Relaxed structures from a DFT study of interstitial Ru in Sb2Te3 (R-3m)

They can include metastable forms and reference structures, such as a clean host or a free molecule. Learned potentials proposed many of the starting structures, and made any amorphous part.

A periodic cell (RuSb20Te30, charge +4), relaxed in HSE06:
51
Lattice="10.7161 -3.7122 0 -4.2864 2.4748 -10.3073 0 14.8487 0" pbc="T T T"
Te 2.277 6.274 -10.251
Te 4.322 9.71 -10.28
Te 6.342 6.292 -10.239
Ru 4.312 7.42 -8.766
Sb 6.459 1.171 -8.368
Sb 2.188 1.199 -8.328
Sb 4.322 4.767 -8.253
Sb 0.072 4.979 -8.308
Sb -2.206 8.692 -8.293
Sb 1.969 8.721 -8.319
Sb 4.298 12.323 -8.339
Sb 0 12.402 -8.346
Sb -2.078 16.112 -8.339
Sb 6.583 8.76 -8.222
Te 4.312 -0.034 -6.686
Te -2.111 3.709 -6.672
Te 2.138 11.125 -6.656
Te 0.025 14.865 -6.67
Te 6.45 3.728 -6.588
Te 2.175 3.755 -6.613
Te -0.011 7.434 -6.588
Te -2.139 11.159 -6.565
Te 6.439 11.172 -6.633
Te 4.274 7.459 -6.23
Te 8.652 2.467 -3.825
Te 6.418 6.198 -3.824
Te 0.035 9.957 -3.848
Te 6.472 -1.215 -3.66
Te 4.322 2.46 -3.67
Te 2.2 6.138 -3.701
Te 4.311 9.858 -3.667
Te 8.579 9.898 -3.686
Te 0.032 2.531 -3.612
Te 2.148 13.639 -3.626
Sb 8.587 4.977 -2.326
Sb 6.491 1.23 -2.108
Sb 4.304 4.963 -2.063
Sb 0.019 12.4 -2.082
Sb 8.596 -2.448 -1.955
Sb 0.026 4.953 -2
Sb 2.162 8.728 -2.026
Sb 6.422 8.675 -2.024
Sb 2.166 1.29 -1.914
Sb 4.291 12.447 -1.913
Te 4.208 7.481 -0.064
Te 2.178 11.156 -0.06
Te 8.602 -0.052 -0.015
Te 4.347 0.037 -0.023
Te 2.175 3.761 -0.019
Te 6.437 11.141 -0.008
Te 0.027 14.834 -0.023

A periodic cell (RuSb20Te30, charge +2), relaxed in HSE06:
51
Lattice="10.7161 -3.7122 0 -4.2864 2.4748 -10.3073 0 14.8487 0" pbc="T T T"
Te 4.331 2.487 -10.287
Te 0.005 9.904 -10.188
Te 2.166 13.567 -10.193
Sb 6.332 8.726 -8.529
Sb 2.171 1.234 -8.413
Sb 1.952 8.793 -8.435
Sb 4.135 12.437 -8.363
Sb -2.093 16.005 -8.351
Sb 6.437 1.14 -8.328
Sb 0.039 4.995 -8.337
Sb -2.179 8.732 -8.252
Sb -0.079 12.485 -8.249
Sb 4.378 4.917 -8.075
Te 4.295 -0.009 -6.67
Te -2.093 3.653 -6.699
Te -0.031 7.461 -6.668
Te 2.078 11.184 -6.665
Te 6.452 3.593 -6.593
Te 2.17 3.766 -6.624
Te 6.442 10.85 -6.615
Te 0.027 14.915 -6.632
Te 4.533 7.563 -6.53
Te -2.053 11.112 -6.428
Ru 6.568 8.579 -5.085
Te 6.479 6.112 -3.868
Te 4.446 9.802 -3.803
Te 8.66 9.908 -3.784
Te 6.494 -1.177 -3.659
Te -0.003 2.392 -3.651
Te 8.588 2.449 -3.674
Te 2.15 6.091 -3.695
Te 0.048 9.821 -3.719
Te 2.213 13.582 -3.691
Te 4.288 2.497 -3.607
Sb 6.499 8.626 -2.298
Sb 4.316 12.49 -2.081
Sb 6.43 1.347 -1.97
Sb -0.028 4.962 -2.03
Sb 8.59 4.98 -2.036
Sb 2.01 8.528 -2.039
Sb 0.077 12.347 -1.965
Sb 8.531 -2.355 -1.921
Sb 2.069 1.275 -1.942
Sb 4.218 4.9 -1.884
Te 0.036 7.392 -0.175
Te 2.185 11.123 -0.093
Te 0.008 14.806 -0.053
Te 4.308 -0.104 -0.005
Te 2.171 3.707 -0.048
Te 6.475 3.717 -0.013
Te 8.633 7.393 -0.008

A periodic cell (RuSb20Te30, charge +2, net moment 2 μB), relaxed in DD-RSH-CAM:
51
Lattice="10.7161 -3.7122 0 -4.2864 2.4748 -10.3073 0 14.8487 0" pbc="T T T"
Te -0.008 2.419 -10.28
Te 4.312 2.477 -10.304
Te 2.18 6.19 -10.297
Te 0.031 9.889 -10.236
Te 2.16 13.582 -10.212
Sb 6.38 8.665 -8.474
Sb 2.173 1.226 -8.352
Sb 2.077 8.718 -8.373
Sb 6.449 1.166 -8.332
Sb 0.068 4.941 -8.326
Sb -2.122 8.646 -8.293
Sb -0.036 12.425 -8.305
Sb 4.205 12.38 -8.349
Sb -2.101 16.04 -8.297
Sb 4.355 4.924 -8.2
Te 4.279 -0.017 -6.643
Te 6.445 3.647 -6.588
Te -2.113 3.684 -6.639
Te 2.168 3.761 -6.595
Te -0.007 7.457 -6.624
Te 6.407 10.913 -6.575
Te -2.213 11.184 -6.577
Te 2.082 11.19 -6.638
Te 0.019 14.879 -6.604
Te 4.409 7.512 -6.526
Ru 6.467 8.642 -5.028
Te 6.501 6.168 -3.848
Te 4.278 9.886 -3.839
Te 8.617 9.894 -3.828
Te 6.46 -1.202 -3.68
Te 0.021 2.412 -3.693
Te 8.61 2.443 -3.696
Te 4.296 2.482 -3.655
Te 2.186 6.136 -3.735
Te 0.071 9.842 -3.716
Te 2.187 13.586 -3.707
Sb 6.462 8.655 -2.248
Sb 4.312 12.424 -2.058
Sb 8.554 -2.417 -1.967
Sb 2.119 1.248 -1.956
Sb 6.443 1.3 -1.969
Sb 0.025 4.936 -2.038
Sb 4.288 4.949 -1.963
Sb 8.659 4.946 -1.984
Sb 2.15 8.587 -2.024
Sb 0.059 12.328 -1.99
Te 0.016 7.404 -0.113
Te 2.135 11.134 -0.07
Te 2.188 3.729 -0.03
Te 8.591 7.41 -0.034
Te 0.001 14.829 -0.025

A periodic cell (RuSb20Te30, charge +1, net moment 1 μB), relaxed in DD-RSH-CAM:
51
Lattice="10.7161 -3.7122 0 -4.2864 2.4748 -10.3073 0 14.8487 0" pbc="T T T"
Te -0.026 2.444 -10.293
Te 2.162 6.206 -10.294
Te 4.288 9.905 -10.291
Te 0.012 9.902 -10.246
Te 2.147 13.619 -10.215
Sb 6.444 1.161 -8.356
Sb 0.053 4.918 -8.391
Sb 4.332 4.889 -8.368
Sb 4.226 12.361 -8.353
Sb 2.147 1.24 -8.304
Sb -2.142 8.601 -8.289
Sb 2.111 8.709 -8.332
Sb 0.005 12.446 -8.318
Sb -2.124 16.073 -8.349
Sb 6.424 8.654 -8.088
Te -2.134 3.699 -6.674
Te 6.413 3.676 -6.654
Te 2.146 3.765 -6.652
Te 4.264 0.025 -6.638
Te -0.023 7.446 -6.638
Te 2.094 11.182 -6.627
Te -0.026 14.905 -6.597
Te 4.276 7.428 -6.508
Te -2.124 11.129 -6.51
Te 6.375 11.142 -6.476
Ru 6.431 8.661 -5.294
Te 8.457 9.792 -3.784
Te 6.436 -1.175 -3.709
Te -0.012 2.428 -3.702
Te 4.271 2.496 -3.676
Te 8.599 2.479 -3.667
Te 2.144 6.145 -3.708
Te 6.481 6.386 -3.748
Te 4.37 9.845 -3.735
Te 0.071 9.852 -3.67
Te 2.157 13.568 -3.684
Sb 8.513 -2.441 -2.089
Sb 2.081 1.233 -1.975
Sb 6.416 1.297 -1.977
Sb 8.664 4.937 -1.964
Sb -0.014 4.958 -1.962
Sb 4.259 4.982 -2.023
Sb 2.2 8.604 -1.998
Sb 0.057 12.304 -1.966
Sb 4.272 12.361 -2.016
Sb 6.492 8.638 -1.853
Te -0.002 7.453 -0.101
Te 2.129 11.133 -0.086
Te 8.563 -0.012 -0.021
Te 2.164 3.754 -0.044
Te 10.695 11.128 -0.022

A periodic cell (RuSb20Te30), relaxed in DD-RSH-CAM:
51
Lattice="10.7161 -3.7122 0 -4.2864 2.4748 -10.3073 0 14.8487 0" pbc="T T T"
Te -0.035 2.429 -10.279
Te 2.152 6.195 -10.304
Te 4.288 9.901 -10.306
Te 0.031 9.913 -10.249
Te 2.142 13.599 -10.22
Sb 6.445 1.181 -8.354
Sb 0.075 4.905 -8.383
Sb 4.2 12.375 -8.38
Sb 2.153 1.233 -8.333
Sb 4.346 4.923 -8.313
Sb -2.109 8.645 -8.3
Sb 2.112 8.72 -8.334
Sb -0.055 12.42 -8.329
Sb -2.12 16.058 -8.312
Sb 6.402 8.665 -8.155
Te 4.262 0.012 -6.653
Te -2.136 3.699 -6.666
Te 2.089 11.171 -6.652
Te 6.44 3.695 -6.643
Te 2.142 3.756 -6.644
Te -0.018 7.464 -6.647
Te -0.005 14.883 -6.602
Te 4.328 7.466 -6.471
Te 6.354 11.081 -6.497
Te -2.168 11.179 -6.489
Ru 6.432 8.659 -5.215
Te 6.503 6.314 -3.797
Te 4.364 9.83 -3.797
Te 8.494 9.809 -3.837
Te 6.421 -1.209 -3.682
Te -0.003 2.427 -3.681
Te 4.277 2.489 -3.653
Te 8.598 2.466 -3.657
Te 2.143 6.156 -3.707
Te 0.06 9.866 -3.659
Te 2.159 13.565 -3.664
Sb 8.509 -2.458 -2.037
Sb 6.414 1.286 -1.961
Sb -0.013 4.959 -1.967
Sb 4.261 4.982 -2.015
Sb 2.209 8.623 -1.986
Sb 6.48 8.645 -2.031
Sb 0.033 12.312 -1.973
Sb 4.248 12.374 -2.006
Sb 2.066 1.269 -1.944
Sb 8.665 4.942 -1.936
Te 0.005 7.447 -0.093
Te 2.114 11.124 -0.067
Te 8.573 -0.004 -0.007
Te 2.179 3.76 -0.038
Te 10.707 11.13 -0.009

A periodic cell (RuSb20Te30, charge -1, net moment 1 μB), relaxed in DD-RSH-CAM:
51
Lattice="10.7161 -3.7122 0 -4.2864 2.4748 -10.3073 0 14.8487 0" pbc="T T T"
Te 0.023 2.477 -10.287
Te 4.301 2.464 -10.276
Te 2.163 6.189 -10.297
Te -2.097 13.6 -10.264
Te 0.058 9.891 -10.234
Te 4.325 9.908 -10.238
Te 6.458 13.581 -10.235
Te 2.198 13.637 -10.122
Sb 4.306 4.826 -8.366
Sb -2.072 8.639 -8.43
Sb 6.395 8.644 -8.353
Sb 2.118 1.245 -8.258
Sb 6.431 1.266 -8.309
Sb 0.014 4.927 -8.276
Sb 2.202 8.648 -8.304
Sb 0.018 12.358 -8.292
Sb 4.228 12.443 -8.268
Sb -2.163 16.114 -8.302
Te -2.089 10.988 -6.665
Te 4.272 0.059 -6.556
Te -2.153 3.729 -6.585
Te 6.425 3.703 -6.636
Te 2.151 3.777 -6.566
Te 0.04 7.397 -6.647
Te 4.327 7.412 -6.638
Te 2.131 11.13 -6.586
Te 6.495 11.092 -6.573
Te 0.042 14.888 -6.549
Te -1.639 13.12 -4.233
Ru 6.989 10.758 -3.943
Te 6.407 -1.311 -3.73
Te -0.012 2.391 -3.694
Te 4.309 10.006 -3.726
Te 4.315 2.489 -3.631
Te 8.575 2.476 -3.635
Te 2.181 6.211 -3.633
Te 6.469 6.238 -3.616
Te 0.082 9.849 -3.579
Te 2.184 13.562 -3.62
Sb 8.362 12.113 -2.192
Sb 6.492 8.973 -2.145
Sb -0.059 4.868 -1.979
Sb 4.293 5.028 -1.96
Sb 2.073 1.277 -1.941
Sb 6.377 1.325 -1.907
Sb 8.54 5.005 -1.944
Sb 0.018 12.359 -1.903
Sb 4.224 12.439 -1.909
Sb 2.105 8.609 -1.846
Te 2.156 3.656 -0.017
Te 0.029 7.376 -0.007

A periodic cell (RuSb20Te30, charge -2), relaxed in DD-RSH-CAM with forces of up to 0.10 eV/Å left:
51
Lattice="10.7161 -3.7122 0 -4.2864 2.4748 -10.3073 0 14.8487 0" pbc="T T T"
Te -4.275 2.48 -10.294
Te 4.272 2.478 -10.274
Te -2.153 6.209 -10.287
Te 2.125 6.229 -10.278
Te 6.399 6.158 -10.294
Sb 6.409 8.586 -8.425
Sb 0.124 12.276 -8.448
Sb 2.14 1.191 -8.322
Sb 6.46 1.269 -8.263
Sb -0.045 4.947 -8.314
Sb 4.211 4.981 -8.272
Sb -2.163 8.748 -8.261
Sb -2.072 16.104 -8.305
Sb 2.179 8.66 -8.173
Sb 4.359 12.285 -8.227
Ru -2.079 13.502 -8.08
Te 4.284 0 -6.611
Te 2.061 3.663 -6.618
Te 6.367 3.79 -6.604
Te -0.042 7.459 -6.618
Te 6.532 11.123 -6.556
Te -0.043 14.843 -6.578
Te -2.17 3.965 -6.476
Te 4.147 7.361 -6.461
Te -2.18 11.2 -6.535
Te 2.257 11.118 -6.426
Te 2.138 6.035 -3.766
Te 4.252 9.849 -3.76
Te 6.558 -1.151 -3.726
Te 4.327 2.449 -3.659
Te 8.594 2.497 -3.685
Te 6.414 6.167 -3.689
Te -0.003 9.922 -3.685
Te 8.494 9.924 -3.744
Te 2.177 13.605 -3.658
Te 0.038 2.453 -3.65
Sb 8.554 -2.475 -1.966
Sb 0.014 4.949 -1.978
Sb 4.232 4.939 -1.982
Sb 8.551 4.954 -1.981
Sb 2.129 8.648 -2.005
Sb 6.422 8.671 -2.008
Sb -0.051 12.412 -1.97
Sb 4.368 12.377 -2.05
Sb 2.136 1.235 -1.931
Sb 6.436 1.252 -1.916
Te 2.174 11.16 -0.343
Te 4.311 -0.035 -0.023
Te 4.26 7.414 -0.03
Te 8.556 7.467 -0.014
Te 6.454 11.141 -0.018

A periodic cell (RuSb20Te30, charge +4), relaxed in DD-RSH-CAM:
51
Lattice="10.7161 -3.7122 0 -4.2864 2.4748 -10.3073 0 14.8487 0" pbc="T T T"
Te 4.319 9.723 -10.287
Te 2.264 6.266 -10.25
Te 6.353 6.282 -10.246
Ru 4.322 7.427 -8.775
Sb 6.46 1.181 -8.354
Sb 2.182 1.207 -8.314
Sb 0.065 4.978 -8.296
Sb -2.196 8.689 -8.285
Sb 1.982 8.721 -8.311
Sb 4.298 12.329 -8.331
Sb 0 12.395 -8.335
Sb -2.085 16.111 -8.33
Sb 4.327 4.78 -8.24
Sb 6.585 8.759 -8.216
Te 4.313 -0.027 -6.657
Te -2.12 3.714 -6.638
Te 6.459 3.722 -6.561
Te 2.172 3.756 -6.583
Te -0.014 7.435 -6.558
Te 2.137 11.134 -6.629
Te 6.439 11.181 -6.604
Te 0.016 14.864 -6.645
Te -2.136 11.157 -6.533
Te 4.25 7.467 -6.229
Te 0.032 9.953 -3.871
Te 8.656 2.453 -3.848
Te 6.416 6.195 -3.844
Te 6.476 -1.225 -3.696
Te 4.33 2.46 -3.696
Te 2.197 6.141 -3.732
Te 4.306 9.869 -3.699
Te 8.577 9.895 -3.712
Te 2.158 13.643 -3.651
Te 0.038 2.522 -3.642
Sb 8.587 4.971 -2.318
Sb 6.494 1.226 -2.109
Sb 4.309 4.966 -2.065
Sb 0.019 12.396 -2.087
Sb 8.596 -2.457 -1.97
Sb 0.025 4.953 -2.002
Sb 2.155 8.724 -2.04
Sb 6.418 8.673 -2.034
Sb 2.172 1.289 -1.929
Sb 4.297 12.44 -1.936
Te 4.206 7.481 -0.065
Te 2.179 11.164 -0.057
Te 8.6 -0.055 -0.015
Te 4.348 0.04 -0.018
Te 2.175 3.759 -0.013
Te 6.436 11.141 -0.007
Te 0.03 14.833 -0.027

A periodic cell (RuSb20Te30, charge +2), relaxed in DD-RSH-CAM:
51
Lattice="10.7161 -3.7122 0 -4.2864 2.4748 -10.3073 0 14.8487 0" pbc="T T T"
Te 0.016 2.416 -10.299
Te 4.322 2.491 -10.289
Te 0.024 9.888 -10.204
Te 2.162 13.574 -10.217
Sb 6.392 8.683 -8.511
Sb 2.181 1.218 -8.361
Sb 2.046 8.749 -8.362
Sb 6.446 1.144 -8.333
Sb 0.049 4.984 -8.322
Sb -2.161 8.68 -8.286
Sb 4.202 12.367 -8.34
Sb -0.03 12.478 -8.308
Sb -2.085 16.038 -8.335
Sb 4.361 4.862 -8.19
Te 4.286 -0.019 -6.65
Te -2.104 3.671 -6.661
Te 6.429 3.601 -6.607
Te 2.174 3.753 -6.614
Te -0.009 7.47 -6.624
Te 6.414 10.906 -6.608
Te 2.082 11.171 -6.645
Te 0.015 14.911 -6.618
Te 4.48 7.563 -6.545
Te -2.187 11.191 -6.544
Ru 6.462 8.64 -5.056
Te 6.469 6.167 -3.837
Te 4.368 9.844 -3.784
Te 8.607 9.892 -3.813
Te 6.481 -1.187 -3.677
Te -0.006 2.394 -3.67
Te 8.606 2.455 -3.694
Te 2.183 6.097 -3.723
Te 0.067 9.835 -3.712
Te 2.187 13.591 -3.695
Te 4.287 2.486 -3.638
Sb 6.472 8.647 -2.215
Sb 4.33 12.461 -2.056
Sb 2.113 1.244 -1.957
Sb 6.445 1.325 -1.988
Sb 0.006 4.933 -2.046
Sb 8.627 4.972 -1.996
Sb 2.089 8.536 -2.022
Sb 0.052 12.327 -1.986
Sb 8.542 -2.405 -1.944
Sb 4.262 4.932 -1.921
Te 0.035 7.406 -0.133
Te 2.168 11.125 -0.086
Te -0.02 14.815 -0.053
Te 2.169 3.731 -0.028
Te 6.474 3.712 0
Te 8.604 7.404 -0.022

A periodic cell (RuSb20Te30, net moment 2 μB), relaxed in DD-RSH-CAM:
51
Lattice="10.7161 -3.7122 0 -4.2864 2.4748 -10.3073 0 14.8487 0" pbc="T T T"
Te -0.013 2.453 -10.304
Te 0.015 9.9 -10.268
Te 2.14 13.618 -10.259
Sb 0.028 4.943 -8.36
Sb -2.133 16.095 -8.382
Sb 2.14 1.225 -8.327
Sb 6.439 1.184 -8.349
Sb 4.317 4.89 -8.348
Sb -2.162 8.626 -8.34
Sb 2.124 8.698 -8.329
Sb 0.02 12.431 -8.332
Sb 4.279 12.354 -8.338
Sb 6.429 8.664 -8.043
Te -2.148 3.706 -6.674
Te 2.141 3.745 -6.653
Te -0.038 7.439 -6.655
Te 4.279 0.002 -6.65
Te 6.409 3.693 -6.646
Te 2.104 11.165 -6.636
Te -0.021 14.889 -6.624
Te 4.24 7.401 -6.518
Te -2.092 11.109 -6.523
Te 6.396 11.224 -6.496
Ru 6.432 8.672 -5.325
Te 8.498 9.824 -3.771
Te 6.452 -1.193 -3.704
Te 0 2.436 -3.694
Te 4.298 2.484 -3.674
Te 8.583 2.489 -3.659
Te 2.151 6.151 -3.674
Te 6.454 6.283 -3.734
Te 4.353 9.848 -3.727
Te 0.053 9.867 -3.668
Te 2.173 13.575 -3.669
Sb 8.535 -2.432 -2.07
Sb 2.107 1.225 -1.997
Sb 6.422 1.275 -1.984
Sb 4.273 4.954 -1.973
Sb 8.581 4.973 -1.993
Sb 2.164 8.613 -1.977
Sb 0.03 12.314 -1.97
Sb 4.282 12.353 -1.978
Sb -0.009 4.996 -1.936
Sb 6.481 8.646 -1.918
Te 0.004 7.441 -0.057
Te 2.13 11.137 -0.071
Te 8.568 -0.011 -0.014
Te 2.153 3.73 -0.022
Te 6.44 3.729 0.001
Te 8.575 7.427 0.001
Te 10.709 11.123 -0.008
